Computed values

HSE12s+SOC run on LaNi in P63/mmc, #194 finished: calculated E_gap = 0.00 eV; vs experiment: LaNi (Cmcm): band gap 0 eV (a metal, no gap)
r²SCAN run on CuZnAs in P63mc, #186, (11-20) plane strained biaxially by -1.5% finished: calculated E_gap = 0.00 eV
GGA-PBEsol run on Zr2InTe4 in P2/m, #10 finished: calculated E_gap = 0.00 eV
HSE run on MgHg2Zn3Te6 in Pmm2, #25, at 1 GPa finished: calculated E_gap = 1.40 eV
DFT-LDA run on stannite-type copper cadmium tin selenide finished: calculated E_gap = 0.00 eV; vs experiment: band gap 0.9 eV (stannite, 298 K)
HSEsol run on TiCr2RuC2 in P63/mmc, #194 finished: calculated E_gap = 0.00 eV
HSE run on CsCl-type lead telluride finished: calculated E_gap = 0.00 eV; vs experiment: PbTe (phase not stated): band gap 0.31 eV (298 K, direct, at L point)
HSE run on TaTcIrAl in P-43m, #215 finished: calculated E_gap = 0.00 eV
HISS+SOC run on Ta6IrRh in Pm-3, #200, same cell size and shape as Mo6IrRh finished: calculated E_gap = 0.00 eV
r²SCAN run on BaZn2Al in Cmcm, #63 finished: calculated E_gap = 0.00 eV
WC run on LiHgPS4 in I-4, #82 finished: calculated E_gap = 2.19 eV
r²SCAN+SOC run on AgInSn in C2/m, #12, uniaxially strained by +1% along [001] finished: calculated E_gap = 0.00 eV
r²SCANh run on In3VO4 in Imm2, #44 finished: calculated E_gap = 1.51 eV
HSE run on Al3B4P5As2 in Imm2, #44, (010) plane strained biaxially by +0.75% finished: calculated E_gap = 0.72 eV
mBJ run on SnSeO in P31, +1% biaxial strain in the (0001) plane finished: calculated E_gap = 2.06 eV
r²SCAN run on In4GaP3As2 in Imm2 finished: calculated E_gap = 0.61 eV
BEEF-vdW run on V8Zn in I4/mmm, #139 finished: calculated E_gap = 0.00 eV
r²SCAN run on PtAgRu6 in P2/m, on the lattice of CoAgRu6 finished: calculated E_gap = 0.00 eV
PBEsol+D3 run on C6H4N2O4 in P21/c, #14, at 3 GPa finished: calculated E_gap = 2.25 eV
r²SCAN+D3(BJ) run on GaS (gallium(II) sulfide) in R-3m, #166, uniaxially strained by -1.2% along [11-20] finished: calculated E_gap = 1.96 eV; vs experiment: GaS (3-layer polytype, R-3m): band gap 2.55 eV (film, room-temperature photoluminescence)
GW (G₀W₀@r²SCAN) run on ordered InTe0.5Se0.5 in P-3m1, #164 finished: calculated E_gap = 1.04 eV
GGA-PBEsol run on Ta2Ag3 in I4/mmm, #139 finished: calculated E_gap = 0.00 eV
MN15-L run on TiSi3C4 in Amm2, #38 finished: calculated E_gap = 1.79 eV
rVV10 run on C4H3BrN2 in P21/c, #14, at 2 GPa finished: calculated E_gap = 2.81 eV
PBE0 run on Zn2In2As2SeS in Pm, +3.38% shear strain between [100] and [010] finished: calculated E_gap = 1.50 eV
optB88-vdW run on W2Mo2NbCrC6 in Cm, #8 finished: calculated E_gap = 0.00 eV
r²SCAN run on AuIn2AsS2 in I-4m2, on the lattice of AgIn2AsS2 finished: calculated E_gap = 0.00 eV
HSE12s run on Zr2HfTaC2N2 in C2/m, on the lattice of Ti2HfTaC2N2 finished: calculated E_gap = 0.00 eV
HSE12 run on Ca2OsBiO6 in R-3, #148 finished: calculated E_gap = 2.10 eV
r²SCANh run on scheelite zirconium germanate, strained +4.5% in shear between [100] and [001] finished: calculated E_gap = 5.53 eV
HSE run on rhombohedral UCdO4, (0001) biaxial strain, ε_∥ = +4.5%, ε_⊥ = 0 finished: calculated E_gap = 3.40 eV
HSEsol run on BaPb2Nb2O8 in R3m, #160 finished: calculated E_gap = 4.81 eV